Calculated properties

Compound & Space group & Case & Theory & Remark & Theoretical energy gap [eV] & measured \\
\hline
Co4Cu3 & P3m1 & +3% shear strain between [1-100] and [11-20] & PBEsol & - & 0.00 & - \\
CaSrSn₂O₆ & P4/mmm & - & SCAN & - & 2.23 & - \\
WAs & I41md & - & PBEsol & - & 0.00 & - \\
TaWMo₂Ge₄Si₄ & Imm2 & under 20 GPa pressure & PBEsol & - & 0.00 & - \\
TiV₃O₈ & Cm & -3.6% equibiaxial strain in (001), other strain components zero & rSCAN & - & 0.00 & - \\
Ti₃SnS₈ & - & 2D form & GFN1-xTB (tight binding) & doubtful: so small a gap may close between the k-points & 0.09 & - \\
SbBP2 & P3m1 & at 3 GPa & PBEsol & - & 0.00 & - \\
Li₂TaNbO₆ & R3 & under biaxial strain of +1.2% in the (0001) plane & PBE0@PBE & - & 6.73 & - \\
Al2AsSb & R3m & +1.6% biaxial strain in the (0001) plane, other dimensions held & HSE06@PBE & - & 0.82 & - \\
CaPbTi₂O₆ & P4/mmm & under 8 GPa pressure & PBE & - & 1.49 & - \\
rutile ruthenium(IV) oxide & - & +2.4% equibiaxial strain in (001), other strain components zero & PBEsol & - & 0.00 & unstrained RuO2 (rutile, P42/mnm): band gap 0 eV (metallic, no gap) \\
ordered MoGe₀.₅Sn₀.₅ & P6̄m2 & under 4 GPa pressure & PBE & - & 0.00 & - \\
arsenic tritelluride (As₂Te₃) & - & 2D form, under an in-plane biaxial strain of +4.8% & r2SCAN & - & 0.38 & - \\
ordered W₀.₅Mo₀.₅O₃ & P4cc & under 2.5 GPa pressure & HSE06@PBE & - & 2.51 & - \\
RuCoSi₄ & R3̄m & under 16 GPa pressure & PBEsol & - & 0.00 & - \\
AsSbSeTe₂ & Cm & - & HSE06 & - & 0.22 & - \\
Co₂Ni₂GeSi₃ & Pm & - & r2SCAN & - & 0.00 & - \\
CdPO₃ & R3 & - & PBE & - & 1.36 & - \\
InAl₃PAs₃ & Pm & -0.8% uniaxial strain parallel to [001] & PBEsol & - & 1.06 & - \\
RuCu & Cmmm & - & r2SCAN+rVV10 & - & 0.00 & - \\
Y₃GaC & Pm3̄m & - & PBEsol & - & 0.00 & - \\
SrSb2O6 & P-31m & on the lattice of CaSb2O6 & HSE06@PBE & - & 4.90 & unstrained SrSb2O6 (P-31m): band gap 5.0 eV (powder, optical) \\
ordered In₀.₅Ga₀.₅N & R3m & under 1 GPa pressure & HSE06@PBE & - & 1.22 & In0.5Ga0.5N (alloy, wurtzite, P63mc): band gap 1.75 eV (film, 295 K, optical absorption) \\
CoNiSn8 & C222 & - & vdW-DF-cx & - & 0.00 & - \\